Calculated properties

Crystal	Space group	System	Theory	Remark	Result	experiment
Hf3N4	Pnma	-	r2SCAN	-	mean atomic volume 12.1 Å³ per atom	Hf3N4 (I-43d): volume = 10.75 Å³/atom (diffraction)
KNaCaLu4O8	P2_1/m	-	r2SCAN	-	Wulff-shape surface energy Σγ_hkl A_hkl/ΣA_hkl 0.65 J m-2; relative area of the most exposed facet family in the Wulff construction 54 %; flatness of the Wulff construction 2.79; elongation of the equilibrium crystal shape 1.03; Wadell sphericity of the Wulff polyhedron 0.72; formation energy ΔEf for a 5 nm crystallite -3.189 eV/atom	-
NaLaTi2O6	R3	-	r2SCAN	-	computed Eg^dir 2.79 eV	-
CoBe2Al4(111)	Cmcm	slab: large	the study of adsorption in BEEF-vdW (on RPBE's structures)	-	BEEF-vdW error estimate for E_ads(Cl) 0.18 eV; BEEF-vdW ensemble spread in ΔE_ads(OH) 0.30 eV; standard deviation of E_ads(Cl) − E_ads(OH) over the BEEF-vdW ensemble 0.15 eV	-
La5ON4	I4/m	-	r2SCAN+rVV10	-	mean atomic volume 18.1 Å³ per atom	-
BaHgTe2	P2_1/c	-	r2SCAN+rVV10	-	D_calc 6.57 g/cm3; decomposition energy (negative if stable) 57 meV atom⁻¹; energy of cohesion 3.08 eV/atom	-
RbPb2I5(001)	I4/mcm	against: water	r2SCAN+rVV10	about 1.4 eV more on a face of like energy	semilocal IP 5.21 eV; semilocal electron affinity χ = E_vac − EC 2.94 eV	-
Lu2Re3Al	P6_3/mmc	-	r2SCAN	-	mean atomic volume 17.9 Å³ per atom	-
LiLa3GeS7	P63	-	r2SCAN+rVV10	-	ΔEf -1.96 eV/atom	-
ordered Zr2Ge0.5Si0.5	P4/mcc	-	r2SCAN	-	net magnetization 0.00 Bohr magnetons per atom	-
Cs3In(O2)3(10-14)	R32	-	r2SCAN	-	surface energy per unit area 0.22 J m-2	-
AsI3	R-3	-	r2SCAN+rVV10	-	bulk modulus B0 9 GPa	-